Calculations on substitutional Sb on the Te site (site 5 of 5) in Hg4MgTe5 in Cm, No. 8 (on 1 of 15 sublattice sites) with hybrid DFT (HSE06) (remark: doubtful: it includes the strain energy of another functional's geometry) yield an energy of substitution of 1.59 eV. Calculations on the (11-20) TlGeSbBr6 surface in P312, No. 149 (14.3-Å-thick slab) with hybrid DFT (HSE06) yield an average distance from each atom to its closest neighbor of 2.677 Å, a film thickness (nucleus to nucleus) of 13.79 Å and a smallest interatomic separation of 2.469 Å. Calculations on Sb substituting for Sn (next to 3 Ge and 1 Sn) in Sn3Ge3Si2 in Pm (1 in 12) with r2SCAN+SOC (remark: doubtful) yield a near-Fermi-level density of states (DOS, window half-width ≈ 0.4 eV) of 0.152 states/eV per atom. Calculations on the (10-10) surface of Ba2CuZn in P63/mmc (3.9 Å film) with DFT (r2SCAN) yield a WF of 2.71 eV. With DFT (PBEsol), we obtain for NaMgCuF6 in P312 (remark: doubtful) a me* of 6.26 m0. Calculations on neutral Zn on the Zr site in Zn3Zr in Pm-3m, No. 221 (cell size N_atoms = 32) with AM05 yield a near-Fermi-level density of states (DOS, window half-width ≈ 0.4 eV) of 0.622 states/eV per atom. Calculations on neutral interstitial S in GaIn3Se2S2 in Cm, No. 8 (24-atom simulation cell, with respect to the elemental phases) with SevenNet-l3i5+D3(BJ) (machine-learned potential) yield a defect formation energy of 0.76 eV. With hybrid DFT (HSE06), we obtain for LiFeSi2O6 in C2/c (remark: not the ground state) a volume per atom of 10.5 A^3/atom. When it is measured, the volume is 10.42 Å³/atom (diffraction). With SevenNet-0 (machine-learned potential), we obtain for substitutional Co on the Fe site in Al3FeSi2 in Pbcn, No. 60 (on 1 of 4 sublattice sites) an energy of substitution of 0.18 eV. With r2SCAN+SOC, we obtain for P substituting for O (4-fold site) in BaO2F in R3m (1 in 16) a near-Fermi-level density of states (DOS, window half-width ≈ 0.4 eV) of 0.753 states/eV per atom. Calculations on a neutral P vacancy (site 1 of 2) in Rb2P3 in Fmmm, No. 69 (cell size N_atoms = 30) with hybrid DFT (HSE06) (remark: doubtful) yield a calculated widest DOS gap near the Fermi level EF of 0.722 eV. With PBEsol+DMFT, we obtain for the (010) CrZr2N3 surface in Immm, No. 71 (4.5-Å-thick slab) a max. long-lived d moment (PM state) of 3.154 μB and a largest instantaneous d-shell moment m_inst of 3.398 μB. With hybrid DFT (HSE06), we obtain for a neutral Se vacancy (site 1 of 2) in LiAlSe2 in Pna21 (32-atom cell) an average outward displacement of the defect's nearest neighbors of -0.105 Å and a largest displacement magnitude among host-lattice atoms of 0.576 Å. With MS0, we obtain for the (100) SnAgNi2 surface in Ama2, No. 40 (8.8-Å-thick slab) a near-Fermi-level density of states (DOS, window half-width ≈ 0.2 eV) of 0.692 states/eV per atom. With DFT (r2SCAN), we obtain for substitutional Ru on the In site in Cu3Au-type InNi3 (on 1 of 8 sublattice sites) a near-Fermi-level density of states (DOS, window half-width ≈ 0.4 eV) of 0.769 states/eV per atom, an electron spin polarization in an energy window around EF of -36.12 %, a cell spin magnetic moment of 9.437 μB and a maximum spin magnetic moment on a single atom of 1.274 μB. With DFT (PBEsol), we obtain for Ni5Ru in Amm2, No. 38 a magnetic moment of 0.52 μ_B/atom. Calculations on a (110)-oriented film of Mo3W2 (thickness: approx. 9 Å) with DFT (PBEsol) yield a near-Fermi-level density of states (DOS, window half-width ≈ 0.2 eV) of 0.817 states/eV per atom. With DFT (r2SCAN), we obtain for the (001) AgRu5Y6 surface in Immm, No. 71 (21.5-Å-thick slab) a γ_surf of 1.73 J m⁻². With DFT (PBEsol), we obtain for substitutional Fe on the Co site in Cu4Ni3Co in P-4m2, No. 115 (on 1 of 4 sublattice sites) an energy of substitution of -0.28 eV. With PET-OMAD-S (machine-learned potential), we obtain for the (10-10) surface of Y3CuAl3Ge2 in P-62m (18.1 Å film) a γ_surf of 1.16 J m⁻². Calculations on Hf2Zr6AsP7 in Fmm2 (close pair) with optB88-vdW (remark: doubtful: it includes the strain energy of another functional's geometry) yield a pairwise interaction energy ΔE_int (positive = repulsive) of -0.023 eV. With MACE-MPA-0 (machine-learned potential), we obtain for NiCoFe2 in R3m, No. 160 a min. optical phonon freq. at Γ (imag. as negative) of 73.47 cm⁻¹. Calculations on the (001) Sc3SeS2 surface in Immm, No. 71 (22.2-Å-thick slab) with optB86b-vdW yield a calculated energy gap of 0.00 eV. Calculations on a 2D sheet of InSbS in C2/m, No. 12 (2 ML) with mTASK (remark: doubtful) yield a me* of 0.38 m0.